Calculated properties

NaO2 (sodium superoxide) in Pa-3 / DFT-PBEsol / volume per atom 13.4 A^3/atom; vs experimental value: NaO2 (Pnnm): volume = 13.53 Å³/atom (diffraction)
RhCoF6 in R-3 / DFT-PBEsol / volume per atom 11.9 A^3/atom
Sc5YN6 in P2/m / DFT-PBEsol / volume per atom 11.7 A^3/atom
Rb3CsTe2Cl8Br4 in P-4m2 / PET-MAD-S 1.6 (machine-learned potential) / volume per atom 32.7 A^3/atom
AlCuCoRu in F-43m / DFT-PBEsol / volume per atom 12.1 A^3/atom
Ir3Ba2O8 in C2/m / MACE-MPA-0 (machine-learned potential) / volume per atom 15.6 A^3/atom
AlGa2Ni2 in P-3m1 / DFT-PBEsol / volume per atom 13.4 A^3/atom
MgLiKO2 in C2/m / DFT-r2SCAN / volume per atom 12.9 A^3/atom
tetragonal SnTiO3 in P4mm / DFT (LDA) / volume per atom 12.4 A^3/atom
Al2HfSc4 in R-3m / r²SCAN+SOC / volume per atom 21.4 A^3/atom
Al4Mg4CaSrN8 in P1 / DFT-HSE06 / volume per atom 12.1 A^3/atom
Be2SnSiSbAs3 in P1 / PET-MAD-S 1.6 (machine-learned potential) / volume per atom 21.9 A^3/atom
Ag2Cu3Ni6Ir in Immm / DFT-r2SCAN (remark: doubtful) / volume per atom 12.2 A^3/atom
Sn2Au3Sr in C2/m / DFT-r2SCAN / volume per atom 23.2 A^3/atom
TlNaO2 in I4_1/amd / MACE-MPA-0 (machine-learned potential) / volume per atom 14.0 A^3/atom
Al2Ni8NbTa in P-4m2 / r²SCAN+rVV10 / volume per atom 12.0 A^3/atom